DFT results

DFT-r2SCAN gives Sc₃GaAs₄ (space group P3m1, #156) a bulk modulus of 60 GPa.

DFT-PBEsol gives fcc Co a bulk modulus of 242 GPa. Experiment gives it a bulk modulus of 182 GPa (300 K).

MACE-MPA-0+D3(BJ) (machine-learned potential) predicts that KScTi2O6 (space group P4/mmm) has a bulk modulus of 188 GPa.

MACE-MPA-0 (machine-learned potential) predicts that WCo₃PtPd₃ (space group P-4m2, #115) has a bulk modulus of 204 GPa.

PW91 predicts that Y₂InN₃ (space group P-3m1, #164) has a bulk modulus of 154 GPa.

DFT (LDA) predicts that Pb₂CGe (space group P3m1, #156) has a bulk modulus of 66 GPa.

PET-OMat-S (machine-learned potential) gives NbCo (space group Pm-3m, #221) a bulk modulus of 177 GPa.

DFT-r2SCAN predicts that TaVC₂ (space group P4/mmm, #123) (using the TaNbC₂ cell parameters) has a bulk modulus of 215 GPa.

MACE-MPA-0+D3(BJ) (machine-learned potential) gives HfPtS₂Se₂ (space group P2/m, #10) a bulk modulus of 40 GPa.

PET-MAD-S 1.6 (machine-learned potential) predicts that TiTaSi₂ (space group Pmmm, #47) has a bulk modulus of 147 GPa.

DFT (LDA) predicts that ordered InTe₀.₅Se₀.₅ (space group R3m, #160) has a bulk modulus of 28 GPa.

PET-MAD-S 1.6 (machine-learned potential) predicts that Hg₄SSe₂Te (space group P3m1, #156) has a bulk modulus of 45 GPa.

PET-OMat-S (machine-learned potential) predicts that VNb2GeSi5 (space group I4mm) has a bulk modulus of 152 GPa.

DFT-PBEsol predicts that rock-salt GaAs (space group Fm-3m) has a bulk modulus of 83 GPa. Experimentally, GaAs (phase not stated) has a bulk modulus of 75.5 GPa (298 K, cubic, from single-crystal elastic constants).

DFT-PBEsol predicts that ordered W₀.₅Mo₀.₅Si₂ (space group P2, #3) has a bulk modulus of 228 GPa.

DFT (LDA) gives HfTiC2 (space group P4/mmm) a bulk modulus of 269 GPa.